Simulation summary

We ran DFT-PBEsol on Sn₄Ge₉Si₃ in P3m1, no. 156 (uniaxial [0001] strain of +3%) and found that its average transverse strain is -0.528 %.
When BaZrAu₄Al₄ in P4mm, no. 99 is calculated with revPBE, the DOS near EF (about ±0.2 eV) is 0.508 states/eV per atom.
We ran DFT-PBEsol on WMoN in I4₁md, no. 109 (uniaxial [110] strain of -2%) and found that its lattice parameter a is 4.206 Å, its c lattice constant is 7.993 Å, its mass density is 13.81 g/cm³, its ⟨dNN⟩ is 2.096 Å, its shortest bond length from N to its first coordination sphere is 2.095 Å and its longest N–neighbour distance in the first coordination sphere is 2.105 Å.
When CdCl2-type nickel chloride (-2% (0001) biaxial strain) is calculated with rev-vdW-DF2 (remark: without LO-TO splitting), the maximum zone-center phonon frequency (no LO-TO splitting) is 264 1/cm.
We ran RPBE on NiFe in R3̄m, no. 166 and found that its magnetic moment per atom is 1.61 μ_B/atom. Experiment gives NiFe (alloy, Fm-3m) a saturation moment per atom of 1.64 μB (magnetic induction).
We ran DFT-PBE on PbHfNSb in P3m1 (remark: doubtful) and found that its formation energy per atom is -0.53 eV/atom.
We ran DFT-PBEsol on RuCo₃Si₄ in R3, no. 146 (-1% (0001) biaxial strain) and found that its lattice parameter a is 6.255 Å, its c lattice constant is 7.860 Å, its mass density is 7.298 g/cm³, its ⟨dNN⟩ is 2.302 Å, its shortest bond length from Ru to its first coordination sphere is 2.356 Å and its longest Ru–neighbour distance in the first coordination sphere is 2.773 Å.
We ran DFT-PBEsol on a sheet of SbI3 (-1.6% biaxial strain in its plane) and found that its E_vac − E_CBM is 3.83 eV.
We ran revPBE on a nanosheet of Sn₃SSe₅ (under an in-plane biaxial strain of +1%) and found that its calculated smallest valence-to-conduction band gap at the same k-point is 1.013 eV.
We ran HSEsol on InAl2As2Sb in P3m1 and found that its calculated electronic band gap is 1.02 eV.
When Na₃LiS₄ in P6̄m2, no. 187 (uniaxial [0001] strain of -1%) is calculated with DFT-PBE, the calculated electronic band gap is 1.13 eV.
We ran DFT-PBE on In₂GeSnO₇ in Cm, no. 8 and found that its lowest optical-branch frequency at the BZ center (negative for an imaginary mode) is 76.73 1/cm.
We ran PBE+U on Li₃V₃NiO₈ in C2, no. 5 and found that its lattice parameter a is 10.16 Å, its b is 5.957 Å, its c lattice constant is 5.923 Å and its cell angle beta (conventional cell) is 124.2 deg.
We ran DFT (LDA) on magnesium sulfide in P6₃mc, no. 186 and found that its electron effective mass is 0.24 m_e.
When Au₂CuSn₃ in P6₃/mmc, no. 194 (-0.75% (0001) biaxial strain) is calculated with DFT (r2SCAN), the DOS near EF (about ±0.4 eV) is 0.324 states/eV per atom, the E_strained − E_unstrained is 1.500 meV per atom and the average in-plane stress (tensile positive) is -1.267 GPa.
When CrMoN₂ in P3m1, no. 156 is calculated with BLYP, the DOS near EF (about ±0.2 eV) is 0.537 states/eV per atom.
When Si₇Ge in P4̄3m, no. 215 (-1.2% (001) biaxial strain) is calculated with Tersoff (force field), the E_strained − E_unstrained is 2.690 meV per atom and the average in-plane stress (tensile positive) is -1.764 GPa.
When sinoite (disilicon dinitride oxide) (+2.4% equibiaxial strain in (010), other strain components zero) is calculated with DFT-PBEsol, the low-frequency dielectric constant is 6.3. Experimentally, unstrained Si2N2O (Cmc21) has a static permittivity of 6.17 (dielectric measurement at 1 MHz).
When Ag2PbO2 in C2/c is calculated with revPBE, the volume is 19.5 Å³/atom. In experiments on it, the volume is 17.30 Å³/atom (diffraction).
We ran DFT-PBE on cubic perovskite SrNbO3 in Pm-3m (+2.4% uniaxial strain along [111], other dimensions held) (remark: doubtful) and found that its DOS near EF (about ±0.2 eV) is 0.246 states/eV per atom.
We ran DFT (LDA) on Zn₄WO₇ in F4̄3m, no. 216 (+2% equibiaxial strain in (111), other strain components zero) and found that its ⟨dNN⟩ is 1.910 Å, its shortest bond length from O to its first coordination sphere is 1.874 Å and its longest O–neighbour distance in the first coordination sphere is 1.960 Å.
We ran PET-OMat-S (machine-learned potential) on TiMn₅Sn₂ in Amm2, no. 38 (+1.5% (100) biaxial strain) and found that its volume is 15.0 Å³/atom.
We ran rev-vdW-DF2 on Ge2SSe in P21/m and found that its volume is 22.2 Å³/atom.
When BaNi₂GeSi in I4mm, no. 107 is calculated with DFT-PBE, the DOS near EF (about ±0.2 eV) is 0.581 states/eV per atom.